{"formula": "SbAsP2", "sg": "R3m", "xc": "r2SCAN+rVV10", "density of states at the Fermi energy [per eV per atom]": 0.14}
{"formula": "cubic EuCsCl3", "xc": "r2SCAN+rVV10", "Cl 3p orbital occupancy per atom": 5.5, "occupied Cl 3p band centre relative to the VBM [eV]": -5.50}
{"formula": "Cs3TlS2O8", "sg": "P-3m1", "xc": "DFT (r2SCAN)", "electron eff. mass (ab plane) [m₀]": 0.66, "effective electron mass in the c direction [m₀]": 0.54}
{"formula": "SnGa3Co4", "sg": "R-3m", "xc": "DFT (r2SCAN)", "bulk modulus [GPa]": 165}
{"formula": "AlCaRbTe3", "sg": "Cmcm", "xc": "hybrid DFT (HSE06)", "calculated Eg (direct) [eV]": 1.97, "bandgap calculated with spin–orbit coupling (SOC) [eV]": 1.81, "calculated direct band gap with SOC [eV]": 1.81}
{"formula": "C18H18Cu3N18Na2O6", "sg": "P-1", "xc": "r2SCAN+rVV10", "⟨V_Bader⟩(Na) [Å^3]": 8.5, "⟨V_Bader⟩(Cu) [Å^3]": 10.7, "⟨V_Bader⟩(C) [Å^3]": 9.3, "⟨V_Bader⟩(O) [Å^3]": 13.7, "⟨V_Bader⟩(N) [Å^3]": 14.5, "⟨V_Bader⟩(H) [Å^3]": 6.6}
{"formula": "MnCa2Se3", "sg": "Cmcm", "xc": "hybrid DFT (HSE06)", "calculated Eg (direct) [eV]": 2.74}
{"formula": "Sc4Si2C", "sg": "C2/m", "xc": "DFT (r2SCAN)", "bulk modulus [GPa]": 102}
{"formula": "In2PdLi3O6", "sg": "C2/m", "xc": "hybrid DFT (HSE06)", "calculated Eg (direct) [eV]": 2.04}
{"formula": "Al2Ir3V", "sg": "P4/mmm", "xc": "DFT (r2SCAN)", "slope of ln(magnetic moment) vs. ln(volume)": 3.66, "bulk modulus −V(∂P/∂V) [GPa]": 255}
{"formula": "Ru2ThB2", "sg": "Fddd", "xc": "DFT (r2SCAN)", "elastic constant C11 [GPa]": 266, "elastic constant C12 [GPa]": 157, "elastic constant C13 [GPa]": 183, "elastic constant C22 [GPa]": 364, "elastic constant C23 [GPa]": 119, "elastic constant C33 [GPa]": 280}
{"formula": "Mo2MgO4", "sg": "Cm", "xc": "r2SCAN+U", "elastic constant C44 [GPa]": 70.2, "elastic constant C55 [GPa]": 51.8, "elastic constant C66 [GPa]": 54.9, "elastic constant C15 [GPa]": -33.7, "elastic constant C25 [GPa]": -9.5, "elastic constant C35 [GPa]": -33.5}
{"formula": "Am2NpO6", "sg": "P-3m1", "xc": "hybrid DFT (HSE06)", "calculated Eg (one spin channel) [eV]": 4.00}
{"formula": "AlGaCuTa", "sg": "Pmmm", "xc": "DFT (r2SCAN)", "Ga 4p orbital occupancy per atom": 2.4, "gallium 4p band centre (filled states only, Fermi level at zero) [eV]": -4.21, "Al 3p orbital occupancy per atom": 2.2, "aluminum 3p band centre (filled states only, Fermi level at zero) [eV]": -4.36}
{"formula": "PrCe2Tl3S6", "sg": "C2/m", "xc": "r2SCAN+rVV10", "μ_Ce (excl. Pr 4f moments) [μB]": 0.99}
{"formula": "Li3LaBi2", "sg": "P-3m1", "xc": "DFT (r2SCAN)", "La 5d orbital occupancy per atom": 1.9, "La 4f orbital occupancy per atom": 0.2, "occupied La 4f band centre relative to the VBM [eV]": -1.19, "Bi 6s orbital occupancy per atom": 1.7, "occupied Bi 6s band centre relative to the VBM [eV]": -10.48, "Bi 6p orbital occupancy per atom": 4.3}
{"formula": "γ-Sr2GeSe4", "xc": "GW (G₀W₀@r2SCAN)", "calculated bandgap energy [eV]": 3.33, "observed": "band gap 2.0 eV (optical)"}
{"formula": "Ag2CuY", "sg": "Cmcm", "xc": "DFT (r2SCAN)", "bulk resistivity times mean free path along the axis where the product is largest [×10⁻¹⁶ Ω m²]": 24.7}
{"formula": "C7H10FO7PS", "sg": "P-1", "xc": "r2SCAN+rVV10", "EFG tensor eigenvalue Vzz for P [×10²¹ V/m²]": -3.95, "η of the EFG at P": 0.85, "EFG tensor eigenvalue Vzz for S [×10²¹ V/m²]": 2.50, "η of the EFG at S": 0.79, "absolute value of eQV_zz/h at the sulfur nucleus [MHz]": 4.19, "max. NQR freq. (S) [MHz]": 2.30}
{"formula": "CdI2", "sg": "P-3m1", "xc": "r2SCAN shifted to the HSE06 gap with spin–orbit coupling", "threshold energy for direct absorption of 1 per micrometer [eV]": 3.36, "calculated optical absorption onset relative to Eg [eV]": 0.47, "threshold energy for direct absorption of 10 per micrometer [eV]": 3.90, "α at 589 nm (direct transitions only) [per μm]": 0.00, "ideal PCE at 0.5 μm absorber thickness (direct transitions only) [%]": 1.9}
{"formula": "Pd4Eu3As4", "sg": "Pmmm", "xc": "DFT (r2SCAN)", "volume per atom [A^3/atom]": 20.8}
{"formula": "Cr4Se3S3", "sg": "R3", "xc": "DFT (r2SCAN)", "mh* (ab plane) [m₀]": 0.89, "mh* along c [m₀]": 0.70}
{"formula": "AlW2V2", "sg": "C2/m", "xc": "DFT (r2SCAN)", "bulk resistivity times mean free path along the axis where the product is largest [×10⁻¹⁶ Ω m²]": 23.1}
{"formula": "C12H12NaO12Tb", "sg": "C2221", "xc": "r2SCAN+rVV10", "remark": "4f levels left out", "distance to the convex hull [meV atom⁻¹]": 134, "mass density [g/cm^3]": 2.31}